First-principles data

According to GGA-PBEsol, trirutile O₆Ta₂V (+1% equibiaxial strain in (001)) (remark: not the ground state) has a mean atomic volume of 11.5 Å^3/atom. In experiments on unstrained O6Ta2V (P42/mnm), the volume is 11.05 Å³/atom (diffraction).
At the r²SCAN level, BaCuOS [Pmmm] (uniaxially strained by +0.75% along [001]) shows a mean atomic volume of 20.1 Å^3/atom.
According to r²SCAN, GaSe₂Y₃ [Immm] has a mean atomic volume of 24.6 Å^3/atom.
According to GGA-PBEsol, Al₅GePd₃Ru₃ [Cmm2] has a mean atomic volume of 13.6 Å^3/atom.